- Na2MgHgF6 (R3), -0.5% uniaxial strain along [1-100]: PET-MAD-S 1.6 (machine-learned potential) volume 13 Å³/atom
- TiMo3C2N2 (P-3m1): MACE-MPA-0 (machine-learned potential) volume 10 Å³/atom
- rhombohedral indium monoselenide, -3% isotropic strain within the (0001) plane: r2SCAN+D4 volume 29 Å³/atom
- GaBAsSb (Pmm2, orthorhombic): OFR2 volume 20 Å³/atom
- Sn₂FeLiO₆ (R3, rhombohedral): rigid-ion Morse (force field) (remark: not the ground state) volume 11 Å³/atom
- SnSr₂Te₃Se (Ama2, orthorhombic): r2SCAN+rVV10 volume 35 Å³/atom
- HfZr2Se3Te3 (P3m1), at 1.5 GPa: rVV10 volume 27 Å³/atom
- Al₃PAsSb (Cm, monoclinic), at 1.5 gigapascals: DFT (r2SCAN) volume 24 Å³/atom
- W₃Ti₅ (P4/mmm, tetragonal): r2SCAN+SOC volume 16 Å³/atom
- half-Heusler PtTiGe, -1.5% isotropic strain within the (110) plane: MACE-MPA-0 (machine-learned potential) volume 18 Å³/atom
- NaHHfF6 (P1): hybrid DFT (HSE06) volume 14 Å³/atom
- PdCsO₆Br (P312, trigonal): SevenNet-0+D3(BJ) (machine-learned potential) volume 17 Å³/atom
- ZrTi3Ge2 (I4mm): DFT (r2SCAN) volume 17 Å³/atom
- WC-type zirconium monosulfide (P6̄m2, hexagonal), +2% isotropic strain within the (101̄0) plane: r2SCAN+SOC volume 18 Å³/atom [expt.: unstrained ZrS (P4/nmm): volume = 19.88 Å³/atom (diffraction)]
- CdHgSTe (P3m1, trigonal): PET-OMAD-S (machine-learned potential) volume 29 Å³/atom
- Zn₄SSeTe₂ (I4̄2m, tetragonal): AM05 volume 24 Å³/atom